compound; space group; theory; remark; result; experimental value
LiNpN2; #141; r²SCAN; -; "largest atomic moment 1.97 μB; magnetisation 0.45 T; size of the spin polarisation at Fermi level 100 %; lead of parallel spins over the best other order 36 meV per magnetic atom"; -
CuCoO(AsO4); #15; r2SCAN+U; -; "largest atomic moment 2.81 μB; magnetisation 0.00 T; lead of parallel spins over the best other order -85.7 meV per magnetic atom"; -
Heusler V3Al; -; r²SCAN; -; "largest atomic moment 1.88 μB; magnetisation 0.00 T; lead of parallel spins over the best other order -270 meV per magnetic atom"; -
Ho3NiGe2; Pnma; r²SCAN; 4f moments left out; "largest atomic moment 0.08 μB; magnetisation 0.07 T; size of the spin polarisation at Fermi level 2 %"; -
Li2MnS2; #24; GGA-PBEsol; -; "largest atomic moment 3.74 μB; magnetisation 0.00 T; lead of parallel spins over the best other order -265 meV per magnetic atom"; -
titanium trifluoride (TiF3); #6; r2SCAN+U; -; "largest atomic moment 0.78 μB; magnetisation 0.26 T; lead of parallel spins over the best other order 1 meV per magnetic atom"; -
Fe3Te; Pmmn; r2SCAN+rVV10; the magnetic order is undecided; "largest atomic moment 2.93 μB; magnetisation 1.40 T; size of the spin polarisation at Fermi level 5 %; lead of parallel spins over the best other order 2 meV per magnetic atom"; -
Tl2CuNiCl6; #63; r2SCAN+U; -; "largest atomic moment 1.61 μB; magnetisation 0.00 T; lead of parallel spins over the best other order -16.5 meV per magnetic atom"; -
Ni3PtN; Pm-3m; r²SCAN; -; "largest atomic moment 0.44 μB; magnetisation 0.34 T; size of the spin polarisation at Fermi level 49 %; lead of parallel spins over the best other order 7 meV per magnetic atom"; -
ThMnPdGe2; #119; r²SCAN; -; "largest atomic moment 3.76 μB; magnetisation 0.50 T; size of the spin polarisation at Fermi level 44 %; lead of parallel spins over the best other order 44.5 meV per magnetic atom"; -
EuH2S2; #164; r2SCAN+rVV10; -; "largest atomic moment 6.84 μB; magnetisation 0.80 T; lead of parallel spins over the best other order 0.0 meV per magnetic atom"; -
Tl7Ni2F11; #44; r2SCAN+U; -; "largest atomic moment 1.73 μB; magnetisation 0.00 T; lead of parallel spins over the best other order -56.8 meV per magnetic atom"; -
CoFeCrO4; #74; r2SCAN+U; -; "largest atomic moment 3.73 μB; magnetisation 0.16 T; lead of parallel spins over the best other order -147.8 meV per magnetic atom"; CoFeCrO4 (spinel, Fd-3m): saturation moment per atom = 0.143 μB
Ba2TaMoO6; #164; r²SCAN; -; "largest atomic moment 1.49 μB; magnetisation 0.00 T; lead of parallel spins over the best other order -101 meV per magnetic atom"; -
KVBr2F2; #123; r2SCAN+U+rVV10; -; "largest atomic moment 1.53 μB; magnetisation 0.00 T; lead of parallel spins over the best other order -2 meV per magnetic atom"; -
Heusler Ni2MnSb; Fm-3m; r²SCAN; -; "largest atomic moment 3.86 μB; magnetisation 0.92 T; size of the spin polarisation at Fermi level 20 %; lead of parallel spins over the best other order 8 meV per magnetic atom"; saturation moment per atom = 0.88 μB (L21, spontaneous magnetisation at 4.2 or 5 K)
ferrous hydroxychloride (Fe2(OH)3Cl); #6; r2SCAN+rVV10; -; "largest atomic moment 3.47 μB; magnetisation 0.96 T; lead of parallel spins over the best other order 56 meV per magnetic atom"; -
LTO La2NiO4; -; r²SCAN; -; "largest atomic moment 1.52 μB; magnetisation 0.00 T; lead of parallel spins over the best other order -186 meV per magnetic atom"; ordered moment = 1.7 μB (for Ni, roughly, by neutron diffraction)
Ba3Cu2ZnAs3; P-62m; GGA-PBE; -; "largest atomic moment 0.07 μB; magnetisation 0.05 T; size of the spin polarisation at Fermi level 73 %; lead of parallel spins over the best other order 29 meV per magnetic atom"; -
ThMnB4; #55; r²SCAN; -; "largest atomic moment 2.67 μB; magnetisation 0.00 T; size of the spin polarisation at Fermi level 0.0 %; lead of parallel spins over the best other order -26.3 meV per magnetic atom"; -
LiCeIr; #62; r²SCAN; -; "largest atomic moment 0.37 μB; magnetisation 0.09 T; size of the spin polarisation at Fermi level 36 %; lead of parallel spins over the best other order 1 meV per magnetic atom"; -
PtRhO4; #109; r²SCAN; the magnetic order is undecided; "largest atomic moment 0.33 μB; magnetisation 0.16 T; size of the spin polarisation at Fermi level 33 %; lead of parallel spins over the best other order 2 meV per magnetic atom"; -
ZrTiAsTe; P3m1; r²SCAN; the magnetic order is undecided; "largest atomic moment 0.83 μB; magnetisation 0.17 T; size of the spin polarisation at Fermi level 33 %; lead of parallel spins over the best other order -1 meV per magnetic atom"; -
KV2S4; P2/m; r2SCAN+rVV10; the magnetic order is undecided; "largest atomic moment 1.43 μB; magnetisation 0.23 T; size of the spin polarisation at Fermi level 100 %; lead of parallel spins over the best other order 0.4 meV per magnetic atom"; -